First-principles data

Ga<sub>4</sub>SiO<sub>8</sub> in C2/m, (20-1) slab by DFT (r2SCAN) => ionization energy 8.23 eV
AcAu3Si in I4mm by DFT (r2SCAN) => magnetization M 0.00 μ_B/atom
HgLi<sub>2</sub>GeSe<sub>4</sub> in I-42m by r2SCAN+rVV10 => bulk modulus B 39 GPa
AlSc<sub>3</sub>O in Pm-3m, (110) slab by DFT (r2SCAN) => surface energy per unit area 1.65 J/m2
Y2Bi2O in C2/m by r2SCAN+rVV10 => elongation of the equilibrium crystal shape 1.09, flatness of the minimum-surface-energy crystal shape 1.381, area fraction of the dominant facet family in the Wulff shape 24 %, ⟨γ⟩_Wulff 0.78 J/m2, formation energy E<sub>f</sub> of 5 nm NPs -1.691 eV per atom, sphericity of the Wulff shape 0.90
In<sub>2</sub>AsS in P4/mmm, (110) slab by DFT (r2SCAN) => surface energy per unit area 0.35 J/m2
Cd<sub>4</sub>HgTe<sub>5</sub> in I-4 by hybrid DFT (HSE06) => calculated lowest direct bandgap 1.24 eV, bandgap calculated with spin–orbit coupling (SOC) 0.93 eV; vs experimental value: Cd4HgTe5 (alloy, F-43m): band gap 1.05 eV (300 K, optical transmission)
PtNiLa<sub>3</sub> in P2<sub>1</sub>/m by DFT (r2SCAN) (remark: the magnetic order is undecided) => magnetization M 0.02 μ_B/atom
Sn<sub>16</sub>In<sub>31</sub>NbS<sub>16</sub> in P2 by r2SCAN+rVV10 (remark: the magnetic order is undecided) => maximum on-site magnetic moment 1.08 μB, μ<sub>0M</sub> 0.01 T, modulus of the electron spin polarization P(E<sub>F</sub>) 81 %, energy of the lowest non-ferromagnetic order relative to the ferromagnetic state 0.0 meV per magnetic atom
Ca<sub>3</sub>As<sub>4</sub> in Fdd2, (111) slab by r2SCAN+rVV10 => surface energy per unit area 0.71 J/m2
Sn<sub>3</sub>Cd<sub>2</sub>O<sub>8</sub> in C2/m by DFT (r2SCAN) => bulk modulus B 117 GPa
InSbS<sub>3</sub> in Pnma by the study of doping limits (r2SCAN, against HSE06's band edges) => depth of the n-type pinning level below the bottom of the conduction band 0.258 eV, p-type doping limit relative to the valence band maximum 0.80 eV
GaN<sub>5</sub>O<sub>14</sub> in C2 by hybrid DFT (HSE06) => calculated E<sub>g</sub> 3.69 eV
In<sub>2</sub>Sr<sub>4</sub>N in I4<sub>1</sub>/amd, (112) slab by DFT (r2SCAN) => vacuum work function 2.24 eV
corundum-type Ta<sub>2</sub>Mg<sub>4</sub>O<sub>9</sub> by DFT (r2SCAN) => self-trapped hole level depth 2.28 eV, E<sub>ST</sub> (hole) 0.86 eV, STH level depth on oxygen 2.28 eV
barium antimonate in P-31m by hybrid DFT (HSE06) => calculated lowest direct bandgap 4.99 eV
MgHg3Te4 in I-42m, (101) surface by r2SCAN+rVV10 (remark: perhaps lowered by a distortion) => surface energy per unit area 0.34 J/m2
SbSiTe3 in R-3, (0001) surface plane, against: water by r2SCAN+rVV10 => ionisation potential from a semi-local functional 4.72 eV, electron affinity χ from a semilocal functional 4.00 eV
Os<sub>3</sub>LuB<sub>2</sub> in P6/mmm, (10-10) slab by RPBE => ΔE<sub>ads</sub> of undissociated N<sub>2</sub> at the RPBE level -1.32 eV
Ga<sub>4</sub>Co<sub>2</sub>Mn in P4/mmm, (101) slab by DFT (r2SCAN) => surface energy per unit area 1.50 J/m2
orthorhombic perovskite calcium hafnate, (100) slab by DFT (r2SCAN) => surface energy per unit area 1.50 J/m2
Ca3WO6 in R-3 by r2SCAN+U => formation energy -3.06 eV per atom; vs experimental value: Ca3WO6 (P21/c): formation enthalpy -2930.5 kJ/mol, or -3.0372 eV/atom (298 K)
Fe3Ni4Ga in I4/mmm by DFT (r2SCAN) => mean E<sub>vac</sub> for a set of vacancies 1.21 eV
BiLa<sub>4</sub>S<sub>3</sub> in I4/mmm by r2SCAN+rVV10 => bulk modulus B 74 GPa
ZrNi15Sb4 in P4/mmm by DFT (r2SCAN) (remark: the magnetic order is undecided) => magnetization M 0.04 μ_B/atom
KBiP2S6 in P21, (100) surface by r2SCAN+rVV10 => surface energy per unit area 0.27 J/m2
CuTi<sub>2</sub>N in Cmcm, neutral N vacancy (V<sub>N</sub>) by r2SCAN with the RPA's correction => RPA-corrected nitrogen vacancy formation energy 4.05 eV
SnPtTe in P2<sub>1</sub>3 by HSE06 with spin-orbit coupling where it matters, at 300 K => HSE06 hole DOS mass 0.97 m0
GdAgNa<sub>2</sub>Br<sub>6</sub> in C2 by r2SCAN+rVV10 => mass per unit volume 4.45 g cm⁻³, energy relative to competing phases 19 meV/atom, atomisation energy per atom 3.49 eV per atom
Sc15IrGe32 in Cm by DFT (r2SCAN) => magnetization M 0.00 μ_B/atom
ZnCo<sub>15</sub>C<sub>16</sub>O<sub>48</sub> in R-3 by r2SCAN+U => bulk modulus B 134 GPa
Ta<sub>3</sub>Sm<sub>2</sub>O<sub>8</sub>S<sub>2</sub> in Pbam, (120) slab by DFT (r2SCAN) (remark: may be polar) => surface energy per unit area 1.14 J/m2